DFT results

With DFT (LDA), we obtain for tetragonal bismuth oxytelluride (Bi₂O₂Te) [I4/mmm, #139] (remark: doubtful: it includes the strain energy of another functional's geometry) an enthalpy of formation of -1.09 eV/atom. With DFT-PBEsol, we obtain for rhombohedral In₄Al₃P₄As₃ [R3m, #160] an enthalpy of formation of -0.31 eV/atom. With DFT-r2SCAN, we obtain for Mo5Ni6Al [Immm] an enthalpy of formation of -0.02 eV/atom. Experiment gives USi2 (I41/amd) a formation enthalpy of -131 kJ/mol (direct-reaction calorimetry). With DFT-PBEsol, we obtain for USi2 [Cmmm] an enthalpy of formation of -0.32 eV/atom.